Computed values

At the PBE level, GeSiTaTi (Pmmm, no. 47) ((001) plane strained biaxially by -2%) shows an average DOS within approximately ±0.2 eV of the Fermi level of 0.485 states/eV per atom, a total energy per atom referenced to zero strain of 7.355 meV per atom and a direction-averaged in-plane stress σ$_{ip}$ (positive for tension) of -3.597 GPa.

At the LDA (VWN)+SOC level, NiAs-type IrSn (P63/mmc) shows an average DOS within approximately ±0.2 eV of the Fermi level of 0.450 states/eV per atom and a Fermi-surface average of v$_F$ of 6.488 10⁵ m/s.

At the PBEsol level, PdPtSiSn (Pmc2$_1$, no. 26) (lattice fixed to that of PtPdGeSi) shows an average DOS within approximately ±0.2 eV of the Fermi level of 0.204 states/eV per atom.

According to PBE, Co$_3$CuTaW (R3m, no. 160) ((0001) in-plane biaxial strain of +1%, no out-of-plane cell relaxation) has an average DOS within approximately ±0.2 eV of the Fermi level of 1.298 states/eV per atom, a total energy per atom referenced to zero strain of 4.675 meV per atom and a direction-averaged in-plane stress σ$_{ip}$ (positive for tension) of 5.807 GPa.

Experimentally, LaFeO3 (orthorhombic perovskite, Pnma) has an ordered moment of 3.9 μB (for Fe). At the PBE level, lanthanum orthoferrite (R-3c, no. 167) (ferromagnetic order) shows an average DOS within approximately ±0.2 eV of the Fermi level of 0.501 states/eV per atom, an electron spin polarization in an energy window around E$_F$ of -64.77 % and a largest local spin magnetic moment μ$_{spin}$ of 2.520 Bohr magnetons.

Experimentally, PbFe0.5Nb0.5O3 (alloy, rhombohedral perovskite, R3) has an ordered moment of 0.8 μB (polycrystal, for Fe, 77 K, neutron diffraction). According to PBEsol, Pb2FeNbO6 (P4/mmm) has an average DOS within approximately ±0.2 eV of the Fermi level of 0.321 states/eV per atom, an electron spin polarization in an energy window around E$_F$ of -48.98 % and a largest local spin magnetic moment μ$_{spin}$ of 2.925 Bohr magnetons.

Experiment gives Co (cubic close-packed (fcc), nanocrystalline, Fm-3m) an ordered moment of 1.8 μB (film, 21.6 nm, for Co, 300 K, SQUID magnetometry). At the PBE level, cobalt (Fm-3m, no. 225) shows an average DOS within approximately ±0.2 eV of the Fermi level of 1.192 states/eV per atom, a Fermi-surface average of v$_F$ of 3.674 10⁵ m/s, an electron spin polarization in an energy window around E$_F$ of -74.48 % and a largest local spin magnetic moment μ$_{spin}$ of 1.642 Bohr magnetons.

According to optB88-vdW, O$_6$PbRu$_2$Sr (I-42m, no. 121) has an average DOS within approximately ±0.2 eV of the Fermi level of 0.591 states/eV per atom, an electron spin polarization in an energy window around E$_F$ of -23.21 % and a largest local spin magnetic moment μ$_{spin}$ of 0.929 Bohr magnetons.

According to r2SCAN, CaO$_2$RuSe (P4/mmm, no. 123) has an average DOS within approximately ±0.2 eV of the Fermi level of 0.615 states/eV per atom.

According to LDA, δ-tantalum mononitride (Fm-3m, no. 225) has an average DOS within approximately ±0.2 eV of the Fermi level of 0.370 states/eV per atom and a Fermi-surface average of v$_F$ of 10.31 10⁵ m/s.

At the r2SCAN level, CGe$_4$Si$_4$Sn (Cm, no. 8) ((001) plane strained biaxially by -0.8%) shows an average DOS within approximately ±0.2 eV of the Fermi level of 0.069 states/eV per atom, a total energy per atom referenced to zero strain of 1.549 meV per atom and a direction-averaged in-plane stress σ$_{ip}$ (positive for tension) of -1.511 GPa.

At the r2SCAN level, Hf2Ti3N5 (R-3m) (-1% biaxial strain in the (0001) plane) shows an average DOS within approximately ±0.2 eV of the Fermi level of 0.403 states/eV per atom.